Calculated properties

Crystal & Symmetry & experimental value & Theory & Bulk modulus B [GPa] \\
\hline
CaMnF5 & C2/c & - & r2SCAN+U & 75 \\
LiMgSbO4 & P4122, tetragonal & - & r2SCAN+rVV10 & 106 \\
Ca2ZnN & Cmcm, orthorhombic & - & PBEsol & 47 \\
Zr2S3 & C2/m & - & r2SCAN & 84 \\
KIO4 & I41/a & - & r2SCAN & 26 \\
Mg2Mn3O8 & C2/m, monoclinic & - & r2SCAN+U & 140 \\
GdMg5Sb4 & P-3m1, trigonal & - & r2SCAN & 48 \\
Cu3Ga3Te4Se2 & C2, monoclinic & - & r2SCAN+rVV10 & 62 \\
diamond cubic Si & Fd-3m & bulk modulus 99 GPa (diamond) & r2SCAN+rVV10 & 99 \\
cobalt & Fm-3m, cubic & bulk modulus 182 GPa (300 K) & r2SCAN+rVV10 & 219 \\
barium orthotitanate & I4/mmm, tetragonal & - & r2SCAN & 114 \\
CdInSbTe & Pmn21, orthorhombic & - & r2SCAN+rVV10 & 44 \\